{"formula": "Al5GaAsP5", "sg": "Pmm2", "xc": "GFN1-xTB (tight binding)", "arithmetic mean of the Voigt and Reuss shear moduli [GPa]": 35.83, "Young's modulus (Voigt–Reuss–Hill average) [GPa]": 91.83, "highest Γ-point phonon frequency of the simulation cell [cm⁻¹]": 414.3, "mixing energy relative to GaAl5As6 and GaAl5P6 in the Pmm2 structure [meV/atom]": -15.56, "Hill-averaged Poisson ratio": 0.281, "empirically estimated Vickers hardness [GPa]": 5.410}
{"formula": "SnTiSiO6", "sg": "P1", "xc": "rigid-ion Morse (force field)", "remark": "doubtful: it relaxed to a cell whose proportions differ from the given one's by over 8%", "arithmetic mean of the Voigt and Reuss shear moduli [GPa]": 12.92, "Young's modulus (Voigt–Reuss–Hill average) [GPa]": 27.88, "highest Γ-point phonon frequency of the simulation cell [cm⁻¹]": 984.1, "mixing energy relative to SnSi2O6 and SnTi2O6 in the C2 structure [meV/atom]": 9.939, "Hill-averaged Poisson ratio": 0.079, "polycrystalline longitudinal elastic wave velocity vl [km s⁻¹]": 3.006}
{"formula": "GaScBa2O4F2", "sg": "I4/mmm", "xc": "SevenNet-l3i5 (machine-learned potential)", "arithmetic mean of the Voigt and Reuss shear moduli [GPa]": 67.17, "Young's modulus (Voigt–Reuss–Hill average) [GPa]": 168.7, "highest Γ-point phonon frequency of the simulation cell [cm⁻¹]": 660.1, "mixing energy relative to BaGaO2F and BaScO2F in the P4/mmm structure [meV/atom]": -16.48, "Hill-averaged Poisson ratio": 0.256, "polycrystalline longitudinal elastic wave velocity vl [km s⁻¹]": 5.954}
{"formula": "GeBi2S2Te2", "sg": "R3m", "xc": "LDA", "arithmetic mean of the Voigt and Reuss shear moduli [GPa]": 29.25, "Young's modulus (Voigt–Reuss–Hill average) [GPa]": 72.43, "c11 [GPa]": 100.2, "c12 [GPa]": 28.18, "c13 [GPa]": 30.23, "c33 [GPa]": 54.01}
{"formula": "lanthanum yttrium zirconium oxide (LaYZr2O7)", "sg": "Imma", "xc": "SevenNet-0+D3(BJ) (machine-learned potential)", "arithmetic mean of the Voigt and Reuss shear moduli [GPa]": 78.18, "Young's modulus (Voigt–Reuss–Hill average) [GPa]": 202.1, "highest Γ-point phonon frequency of the simulation cell [cm⁻¹]": 744.2, "Hill-averaged Poisson ratio": 0.293, "polycrystalline longitudinal elastic wave velocity vl [km s⁻¹]": 6.851, "polycrystalline shear wave velocity [km s⁻¹]": 3.710}
{"formula": "In4Sb3As", "sg": "P-43m", "xc": "PBE", "remark": "doubtful: the k-mesh, or the interpolation on it, may be too coarse", "arithmetic mean of the Voigt and Reuss shear moduli [GPa]": 14.56, "Young's modulus (Voigt–Reuss–Hill average) [GPa]": 38.88, "Hill-averaged Poisson ratio": 0.335, "empirically estimated Vickers hardness [GPa]": 2.199, "polycrystalline longitudinal elastic wave velocity vl [km s⁻¹]": 3.319, "polycrystalline shear wave velocity [km s⁻¹]": 1.653}
{"formula": "ZnSiS3", "sg": "Cc", "xc": "MACE-MPA-0 (machine-learned potential)", "arithmetic mean of the Voigt and Reuss shear moduli [GPa]": 22.78, "Young's modulus (Voigt–Reuss–Hill average) [GPa]": 57.31, "Hill-averaged Poisson ratio": 0.258, "polycrystalline longitudinal elastic wave velocity vl [km s⁻¹]": 4.894, "polycrystalline shear wave velocity [km s⁻¹]": 2.797, "θD from elastic constants [K]": 332.1}
{"formula": "Pt5Ni3GeSi3", "sg": "Pm", "xc": "PET-OMat-S (machine-learned potential)", "arithmetic mean of the Voigt and Reuss shear moduli [GPa]": 31.91, "Young's modulus (Voigt–Reuss–Hill average) [GPa]": 90.04, "highest Γ-point phonon frequency of the simulation cell [cm⁻¹]": 446.4, "Hill-averaged Poisson ratio": 0.411, "polycrystalline longitudinal elastic wave velocity vl [km s⁻¹]": 4.075, "polycrystalline shear wave velocity [km s⁻¹]": 1.584}
{"formula": "intermetallic CoNi6", "sg": "C2/m", "xc": "MEAM (force field)", "arithmetic mean of the Voigt and Reuss shear moduli [GPa]": 93.09, "Young's modulus (Voigt–Reuss–Hill average) [GPa]": 241.1, "Hill-averaged Poisson ratio": 0.295, "polycrystalline longitudinal elastic wave velocity vl [km s⁻¹]": 5.994, "polycrystalline shear wave velocity [km s⁻¹]": 3.233, "θD from elastic constants [K]": 483.9}
{"formula": "intermetallic CoCuAl", "sg": "P3m1", "xc": "EAM (force field)", "remark": "doubtful: it relaxed to a cell whose proportions differ from the given one's by over 8%", "arithmetic mean of the Voigt and Reuss shear moduli [GPa]": 30.16, "Young's modulus (Voigt–Reuss–Hill average) [GPa]": 80.69, "c11 [GPa]": 133.7, "c12 [GPa]": 60.82, "c13 [GPa]": 49.49, "c33 [GPa]": 159.0}
{"formula": "Si3C2Ge", "sg": "Imm2", "xc": "MACE-MPA-0 (machine-learned potential)", "arithmetic mean of the Voigt and Reuss shear moduli [GPa]": 68.91, "Young's modulus (Voigt–Reuss–Hill average) [GPa]": 179.9, "Hill-averaged Poisson ratio": 0.305, "empirically estimated Vickers hardness [GPa]": 10.40, "polycrystalline longitudinal elastic wave velocity vl [km s⁻¹]": 8.074, "polycrystalline shear wave velocity [km s⁻¹]": 4.276}
{"formula": "Rh2CoNi2Al5", "sg": "C2/m", "xc": "PET-OMat-S (machine-learned potential)", "arithmetic mean of the Voigt and Reuss shear moduli [GPa]": 53.78, "Young's modulus (Voigt–Reuss–Hill average) [GPa]": 145.9, "Hill-averaged Poisson ratio": 0.357, "polycrystalline longitudinal elastic wave velocity vl [km s⁻¹]": 5.967, "polycrystalline shear wave velocity [km s⁻¹]": 2.815, "θD from elastic constants [K]": 404.8}
{"formula": "Hf3Zr", "sg": "Pmm2", "xc": "PET-OMAD-S (machine-learned potential)", "arithmetic mean of the Voigt and Reuss shear moduli [GPa]": 41.99, "Young's modulus (Voigt–Reuss–Hill average) [GPa]": 109.8}
{"formula": "scandium magnesium carbide (Sc3MgC)", "sg": "Pm-3m", "xc": "SevenNet-l3i5 (machine-learned potential)", "arithmetic mean of the Voigt and Reuss shear moduli [GPa]": 42.79, "Young's modulus (Voigt–Reuss–Hill average) [GPa]": 110.6, "c11 [GPa]": 166.5, "c12 [GPa]": 50.11, "c44 [GPa]": 34.77}
{"formula": "intermetallic Ru2CoPtAl4", "sg": "P4/mmm", "xc": "PET-OMat-S (machine-learned potential)", "arithmetic mean of the Voigt and Reuss shear moduli [GPa]": 95.41, "Young's modulus (Voigt–Reuss–Hill average) [GPa]": 244.3, "c11 [GPa]": 276.6, "c12 [GPa]": 144.1, "c13 [GPa]": 125.2, "c33 [GPa]": 326.0}
{"formula": "gallium aluminum indium oxide (GaAlIn2O6)", "sg": "R3", "xc": "SevenNet-l3i5 (machine-learned potential)", "arithmetic mean of the Voigt and Reuss shear moduli [GPa]": 77.75, "Young's modulus (Voigt–Reuss–Hill average) [GPa]": 201.1, "c11 [GPa]": 317.4, "c12 [GPa]": 143.8, "c13 [GPa]": 86.23, "c33 [GPa]": 228.6}
{"formula": "Zr2Hf2S5Se3", "sg": "Cm", "xc": "PET-OMAD-S+D3(BJ) (machine-learned potential)", "arithmetic mean of the Voigt and Reuss shear moduli [GPa]": 32.47, "Young's modulus (Voigt–Reuss–Hill average) [GPa]": 78.80, "Hill-averaged Poisson ratio": 0.213}
{"formula": "MgSiO3", "sg": "R32", "xc": "PBE", "arithmetic mean of the Voigt and Reuss shear moduli [GPa]": 121.1, "Young's modulus (Voigt–Reuss–Hill average) [GPa]": 303.0, "c11 [GPa]": 358.0, "c12 [GPa]": 144.2, "c13 [GPa]": 95.68, "c33 [GPa]": 438.7, "observed": "MgSiO3 (bridgmanite (perovskite)): shear modulus = 175 GPa (polycrystal, 298 K, Brillouin scattering); MgSiO3 (phase not stated): Young's modulus = 90 GPa (ceramic)"}
{"formula": "MgCdZn2Sn2O8", "sg": "C2/m", "xc": "SevenNet-l3i5 (machine-learned potential)", "arithmetic mean of the Voigt and Reuss shear moduli [GPa]": 42.57, "Young's modulus (Voigt–Reuss–Hill average) [GPa]": 115.6, "highest Γ-point phonon frequency of the simulation cell [cm⁻¹]": 630.5, "mixing energy relative to MgZnSnO4 and CdZnSnO4 in the Imma structure [meV/atom]": 9.489}
{"formula": "intermetallic TiCoNi2Al2", "sg": "Amm2", "xc": "SevenNet-l3i5 (machine-learned potential)", "remark": "doubtful: it relaxed to a cell whose proportions differ from the given one's by over 8%", "arithmetic mean of the Voigt and Reuss shear moduli [GPa]": 40.28, "Young's modulus (Voigt–Reuss–Hill average) [GPa]": 111.4, "Hill-averaged Poisson ratio": 0.382, "polycrystalline longitudinal elastic wave velocity vl [km s⁻¹]": 5.812, "polycrystalline shear wave velocity [km s⁻¹]": 2.536, "θD from elastic constants [K]": 369.5}
{"formula": "La2GeI2", "sg": "C2/m", "xc": "PBE+D3(BJ)", "arithmetic mean of the Voigt and Reuss shear moduli [GPa]": 13.90, "Young's modulus (Voigt–Reuss–Hill average) [GPa]": 35.00, "Hill-averaged Poisson ratio": 0.259}
{"formula": "C", "sg": "Fd-3m", "xc": "PBEsol", "arithmetic mean of the Voigt and Reuss shear moduli [GPa]": 526.6, "Young's modulus (Voigt–Reuss–Hill average) [GPa]": 1137, "c11 [GPa]": 1069, "c12 [GPa]": 141.9, "c44 [GPa]": 573.5, "Hill-averaged Poisson ratio": 0.080, "observed": "shear modulus = 535 GPa (diamond, Voigt-Reuss-Hill average), Young's modulus = 1140 GPa (diamond), C11 = 1075 GPa (diamond, single crystal, GHz-ultrasonic interferometry), C12 = 124 GPa (cubic, single crystal), C44 = 578 GPa (diamond, single crystal, 298 K), Poisson's ratio = 0.07 (diamond, indenter)"}
{"formula": "indium aluminum oxide (InAlO3)", "sg": "R32", "xc": "PBEsol", "arithmetic mean of the Voigt and Reuss shear moduli [GPa]": 90.11, "Young's modulus (Voigt–Reuss–Hill average) [GPa]": 235.2, "c11 [GPa]": 355.2, "c12 [GPa]": 169.9, "c13 [GPa]": 121.3, "c33 [GPa]": 293.7}
{"formula": "InGaO3", "sg": "R3c", "xc": "MACE-MPA-0+D3(BJ) (machine-learned potential)", "arithmetic mean of the Voigt and Reuss shear moduli [GPa]": 74.80, "Young's modulus (Voigt–Reuss–Hill average) [GPa]": 195.8, "c11 [GPa]": 308.6, "c12 [GPa]": 151.4, "c13 [GPa]": 103.0, "c33 [GPa]": 235.2}
{"formula": "strontium hafnium lead oxide (Sr2HfPbO6)", "sg": "P4/mmm", "xc": "MACE-MPA-0 (machine-learned potential)", "arithmetic mean of the Voigt and Reuss shear moduli [GPa]": 76.68, "Young's modulus (Voigt–Reuss–Hill average) [GPa]": 193.9, "c11 [GPa]": 235.2, "c12 [GPa]": 102.9, "c13 [GPa]": 70.54, "c33 [GPa]": 276.4}
{"formula": "Ti2GaSi", "sg": "Pmc21", "xc": "SevenNet-l3i5 (machine-learned potential)", "arithmetic mean of the Voigt and Reuss shear moduli [GPa]": 67.34, "Young's modulus (Voigt–Reuss–Hill average) [GPa]": 172.8}
{"formula": "Y2Sc5N7", "sg": "C2/m", "xc": "PET-MAD-S 1.6+D3(BJ) (machine-learned potential)", "arithmetic mean of the Voigt and Reuss shear moduli [GPa]": 151.1, "Young's modulus (Voigt–Reuss–Hill average) [GPa]": 353.5, "Hill-averaged Poisson ratio": 0.170, "polycrystalline longitudinal elastic wave velocity vl [km s⁻¹]": 8.802, "polycrystalline shear wave velocity [km s⁻¹]": 5.551, "θD from elastic constants [K]": 791.9}
{"formula": "ZrMoN2", "sg": "P-6m2", "xc": "MACE-MPA-0 (machine-learned potential)", "remark": "doubtful: it relaxed to a cell whose proportions differ from the given one's by over 8%", "arithmetic mean of the Voigt and Reuss shear moduli [GPa]": 88.76, "Young's modulus (Voigt–Reuss–Hill average) [GPa]": 235.0, "c11 [GPa]": 383.0, "c12 [GPa]": 214.5, "c13 [GPa]": 170.4, "c33 [GPa]": 228.2}
{"formula": "intermetallic Fe4Ni", "sg": "C2/m", "xc": "MEAM (force field)", "arithmetic mean of the Voigt and Reuss shear moduli [GPa]": 73.32, "Young's modulus (Voigt–Reuss–Hill average) [GPa]": 193.0}
{"formula": "Zn2Li2SbP", "sg": "P-4m2", "xc": "PET-MAD-S 1.6 (machine-learned potential)", "arithmetic mean of the Voigt and Reuss shear moduli [GPa]": 40.01, "Young's modulus (Voigt–Reuss–Hill average) [GPa]": 95.80, "mixing energy relative to LiZnP and LiZnSb in the F-43m structure [meV/atom]": 42.30, "Hill-averaged Poisson ratio": 0.197, "polycrystalline longitudinal elastic wave velocity vl [km s⁻¹]": 4.844, "polycrystalline shear wave velocity [km s⁻¹]": 2.975}
{"formula": "Au3Al2GaTe6", "sg": "Cm", "xc": "PET-MAD-S 1.6 (machine-learned potential)", "arithmetic mean of the Voigt and Reuss shear moduli [GPa]": 14.52, "Young's modulus (Voigt–Reuss–Hill average) [GPa]": 39.62, "highest Γ-point phonon frequency of the simulation cell [cm⁻¹]": 330.7, "mixing energy relative to AuGaTe2 and AuAlTe2 in the R3m structure [meV/atom]": -1.515, "Hill-averaged Poisson ratio": 0.364, "polycrystalline longitudinal elastic wave velocity vl [km s⁻¹]": 3.194}
{"formula": "In2SeS", "sg": "Pmn21", "xc": "MACE-MPA-0+D3(BJ) (machine-learned potential)", "arithmetic mean of the Voigt and Reuss shear moduli [GPa]": 18.06, "Young's modulus (Voigt–Reuss–Hill average) [GPa]": 47.30, "Hill-averaged Poisson ratio": 0.310, "polycrystalline longitudinal elastic wave velocity vl [km s⁻¹]": 3.380, "polycrystalline shear wave velocity [km s⁻¹]": 1.775, "θD from elastic constants [K]": 203.0}